Calculated properties

| crystal | space group | observed | method | remark | result |
|---|---|---|---|---|---|
| CsGeB₃O₇ | No. 33 | a = 9.542, b = 9.823, c = 7.009 Å (293 K, diffraction, on the paper's own axes) | optB88-vdW | - | lattice constant a 9.588 Å; lattice parameter b 9.728 Å; c-axis lattice parameter 7.042 Å |
| LaRh | No. 63 | - | r2SCAN+rVV10 | - | lattice constant a 3.953 Å; lattice parameter b 11.390 Å; c-axis lattice parameter 4.121 Å |
| ZnSeO₃ | No. 61 | a = 6.225, b = 11.976, c = 7.188 Å (diffraction, on the paper's own axes) | r2SCAN+D3 | - | lattice constant a 6.183 Å; lattice parameter b 11.991 Å; c-axis lattice parameter 7.127 Å |
| inverse spinel NiFe₂O₄ | No. 74 | - | DFT-PBE | - | lattice constant a 5.894 Å; lattice parameter b 5.929 Å; c-axis lattice parameter 8.292 Å |
| cubic vacancy-ordered double perovskite Rb₂TeI₆ | - | - | DFT (LDA) | - | lattice constant a 11.261 Å |
| ordered GaSn₀.₅Ge₀.₅S₃ | No. 43 | a = 7.229, b = 45.366, c = 11.607 Å (298 K, diffraction, on the paper's own axes) | r2SCAN+D4 | - | lattice constant a 7.178 Å; lattice parameter b 45.352 Å; c-axis lattice parameter 11.669 Å |
| Na₂In₂GeS₆ | No. 9 | a = 12.165, b = 7.821, c = 12.236 Å (single crystal, 293 K, single-crystal X-ray diffraction, on the paper's own axes) | revPBE | - | lattice constant a 12.430 Å; lattice parameter b 8.223 Å; c-axis lattice parameter 12.724 Å; beta 107.99 ° |
| trirutile-type MgTa₂O₆ | - | a = 4.719, c = 9.2 Å (diffraction) | revPBE | - | lattice constant a 4.804 Å; c-axis lattice parameter 9.293 Å |
| monoclinic As₂Te₃ | - | a = 14.4 Å (300 K, on the paper's own axes) | r2SCAN+D3 | - | lattice constant a 14.595 Å; lattice parameter b 4.018 Å; c-axis lattice parameter 9.989 Å; beta 94.86 ° |
| B2 ScPd | - | a = 3.282 Å (CsCl type) | BEEF-vdW | - | lattice constant a 3.329 Å |
| Al2W3O12 | Pbcn | - | DFT (LDA) | - | lattice constant a 12.467 Å; lattice parameter b 8.996 Å; c-axis lattice parameter 9.082 Å |
| UO | No. 225 | a = 4.93 Å (cF8) | DFT (LDA) | - | lattice constant a 4.764 Å |
| LaB₆ | No. 221 | a = 4.156 Å (cubic hexaboride) | hybrid DFT (HSE06) | - | lattice constant a 4.140 Å |
| Cs₂Hg₆S₇ | No. 102 | a = 13.958, c = 4.159 Å (tetragonal) | DFT-PBE | - | lattice constant a 14.341 Å; c-axis lattice parameter 4.258 Å |
| 1T-PdTe₂ | - | a = 4.03, c = 5.12 Å (CdI2 type (C6)) | SCAN | - | lattice constant a 4.047 Å; c-axis lattice parameter 5.055 Å |
| CaZnOS | No. 186 | a = 3.757, c = 11.404 Å | DFT-PBEsol | - | lattice constant a 3.727 Å; c-axis lattice parameter 11.244 Å |
| spinel CdCr₂O₄ | - | a = 8.596 Å (cubic spinel, powder, 300 K, X-ray diffraction) | vdW-DF2 | - | lattice constant a 8.829 Å |
| KH3Se2O6 | Pbcn | - | rVV10 | - | lattice constant a 15.985 Å; lattice parameter b 6.195 Å; c-axis lattice parameter 6.327 Å |
| cotunnite-type PbBr2 | Pnma | a = 8.059, b = 4.732, c = 9.54 Å (diffraction, on the paper's own axes) | LAK | - | lattice constant a 8.300 Å; lattice parameter b 4.833 Å; c-axis lattice parameter 9.915 Å |
| Na₃MoO₄Cl | No. 129 | a = 7.494, c = 5.341 Å (296 K, diffraction) | revPBE | - | lattice constant a 7.739 Å; c-axis lattice parameter 5.512 Å |
| antifluorite Rb₂S | - | a = 7.65 Å | r2SCAN+D3 | - | lattice constant a 7.708 Å |
| Ru2VGe | Fm-3m | - | BLYP | - | lattice constant a 6.118 Å |
| MnIrSn | No. 216 | a = 6.182 Å (diffraction) | BLYP | - | lattice constant a 6.247 Å |
| matlockite-type BaClF | P4/nmm | a = 4.394 Å | DFT-PBEsol | - | lattice constant a 4.344 Å; c-axis lattice parameter 7.165 Å |
| LiFePO4 | Pnma | a = 4.695, b = 10.319, c = 6.003 Å (olivine, powder, 300 K, Pbnm setting, X-ray diffraction, on the paper's own axes) | r2SCAN+U | - | lattice constant a 10.317 Å; lattice parameter b 6.009 Å; c-axis lattice parameter 4.688 Å |
| SmPd2Al3 | P6/mmm | a = 5.413, c = 4.2 Å (diffraction) | r2SCAN0 | - | lattice constant a 5.414 Å; c-axis lattice parameter 4.170 Å |
| α-Sb₂O₃ | - | a = 11.14 Å (senarmontite) | SCAN | - | lattice constant a 11.248 Å |
| β-NaFeO2-type LiGaSe₂ | - | a = 6.832, b = 8.237, c = 6.535 Å (diffraction, on the paper's own axes) | DFT (r2SCAN) | - | lattice constant a 6.878 Å; lattice parameter b 8.278 Å; c-axis lattice parameter 6.591 Å |
| Ag₇PbP₃S₁₂ | No. 14 | - | vdW-DF-cx | - | lattice constant a 10.712 Å; lattice parameter b 9.689 Å; c-axis lattice parameter 21.086 Å; beta 118.80 ° |
| empressite (AgTe) | - | a = 20.1, b = 8.882, c = 4.614 Å (diffraction, on the paper's own axes) | SCAN | it relaxed far from the starting structure | lattice constant a 19.855 Å; lattice parameter b 8.888 Å; c-axis lattice parameter 4.721 Å |
| Ti4Ni2O | Fd-3m | a = 11.3 Å (E9_3) | B3LYP | - | lattice constant a 11.376 Å |
| CaI₂ | No. 164 | a = 4.489, c = 6.964 Å (hexagonal) | DFT-PBE | - | lattice constant a 4.543 Å; c-axis lattice parameter 7.874 Å |